The (0 1 0) surface plane of Fe5Ni [Cmmm, No. 65] (6.0 Å thick layer) was studied in DFT-PBE, where its magnetic moment equals 2.38 μB/atom.
A (001)-cut slab of CoCu2 (approx. thickness 11 Å, Ag instead of the outermost Cu) was studied in DFT-PBEsol, where its magnetic moment equals 0.56 μB/atom.
Within WC, Mg3FeSi2O8 [Pmc21] is found to have a magnetic moment of 0.29 μB/atom.
ordered Hf0.5Zr0.5VS4 [P1, No. 1] was studied in mBJ, where its magnetic moment equals 0.17 μB/atom.
Ge2MoCrTe6 [R3] was studied in DFT-PBE, where its magnetic moment equals 0.53 μB/atom.
FeCo2Ni [Pmm2, No. 25] was studied in TPSS, where its magnetic moment equals 1.56 μB/atom.
MnFe2Co2Ni7 [P2/m, No. 10] was studied in DFT-PBEsol, where its magnetic moment equals 1.29 μB/atom.
Within DFT-PBEsol, an ultrathin sheet of chromium oxybromide is found to have a magnetic moment of 1.00 μB/atom.
A (0001)-cut slab of Ir2Ni (thickness ≈ 13 Å, indexed as {111} in the underlying cubic cell, Pd substituted for the outermost Ir) was studied in DFT-r2SCAN, where its magnetic moment equals 0.43 μB/atom.
The (0 0 1) surface plane of CoNi4 [C2/m, No. 12] (10.5 Å thick layer) was studied in WC, where its magnetic moment equals 0.88 μB/atom.
Within DFT-PBEsol, the (0 1 0) surface plane of MoFe [Cmme, No. 67] (8.3 Å thick layer) is found to have a magnetic moment of 1.11 μB/atom.
Experimentally, CrSBr (Pmmn) has a saturation moment per atom of 0.9167 μB (orthorhombic layered van der Waals, single crystal, in a saturating field, magnetization). chromium sulfide bromide [Pmmn, No. 59] was studied in PW91+U, where its magnetic moment equals 1.00 μB/atom.
Within RPBE, vanadium(III) oxychloride [Pmmn, No. 59] is found to have a magnetic moment of 0.67 μB/atom.
Within DFT-PBE, the (1 0 0) surface plane of MnFeNi2 [I-4m2, No. 119] (3.5 Å thick layer) (remark: not the ground state) is found to have a magnetic moment of 2.09 μB/atom.
Within DFT-r2SCAN, the (100) surface of TiVO4 [I-4m2] (3.8 Å film) is found to have a magnetic moment of 0.17 μB/atom.
Within DFT-PBE, the (1 1 0) surface plane of alpha-iron (7.9 Å thick layer) is found to have a magnetic moment of 2.34 μB/atom.
A sheet of ZrVS4 was studied in DFT-PBEsol, where its magnetic moment equals 0.16 μB/atom.
Within HSEsol, the (101) surface of PaBr4 [I41/amd] (5.9 Å film) is found to have a magnetic moment of 0.20 μB/atom.
Within DFT (LDA), CoCrS2Br2 [Pmm2] is found to have a magnetic moment of 0.49 μB/atom.
MgMn6Sn6 [P6/mmm, No. 191] was studied in WC, where its magnetic moment equals 1.19 μB/atom.
Within rSCAN, an ultrathin sheet of tolbachite (copper(II) chloride) (number of layers: 2) is found to have a magnetic moment of 0.33 μB/atom.
The (11-20) surface of NiAs-type CrSb [P63/mmc] (7.9 Å film) was studied in DFT-PBE, where its magnetic moment equals 1.49 μB/atom.
Within DFT-PBEsol, the (0 1 0) surface plane of WMn [Cmm2, No. 35] (8.5 Å thick layer) is found to have a magnetic moment of 0.69 μB/atom.
SnPbFeTaO6 [F-43m, No. 216] was studied in DFT-PBE (remark: not the ground state), where its magnetic moment equals 0.50 μB/atom.
The (11-20) surface plane of MnCo [P-6m2, No. 187] (6.1 Å thick layer) was studied in DFT-PBEsol (remark: doubtful), where its magnetic moment equals 0.81 μB/atom.
The (0001) surface of hcp Gd [P63/mmc] (8.7 Å film) was studied in DFT-r2SCAN, where its magnetic moment equals 8.30 μB/atom.
A (110)-cut slab of VCoSi (around 12 Å in thickness, indices relative to the ordered structure's axes, outermost Si exchanged for Ti) was studied in DFT-PBE, where its magnetic moment equals 0.08 μB/atom.
Within DFT-r2SCAN, a (111) film of GdPt3 (about 9 Å thick, with Zr for the outermost Gd) is found to have a magnetic moment of 0.89 μB/atom.
Within DFT-PBEsol, HfCoNiSi2 [I-4m2, No. 119] is found to have a magnetic moment of 0.14 μB/atom.
Within DFT-PBEsol, the (0 0 1) surface plane of Li2MnCoAs2 [P-4m2, No. 115] (12.4 Å thick layer) (remark: doubtful) is found to have a magnetic moment of 0.25 μB/atom.
CdCuAl4O8 [F-43m] was studied in DFT-PBE, where its magnetic moment equals 0.07 μB/atom.
Within DFT-PBE, Sr3CdFe2O6 [C2/m, No. 12] is found to have a magnetic moment of 0.55 μB/atom.